When KLaGeS$_{4}$ (space group P2$_{1}$) is calculated with r2SCAN, the average volume per atom is 27.1 Å3/atom.
We ran r2SCAN+rVV10 on Lu2ZrSb2 (space group P4/nmm) and found that its average volume per atom is 25.7 Å3/atom.
When AsTe (space group Fm$\bar{3}$m) is calculated with r2SCAN+rVV10, the average volume per atom is 25.4 Å3/atom.
When BaNb7O9 (P4/mmm) is measured, the volume is 12.86 Å³/atom (diffraction). We ran r2SCAN on BaNb$_{7}$O$_{9}$ (space group P4/mmm) and found that its average volume per atom is 12.9 Å3/atom.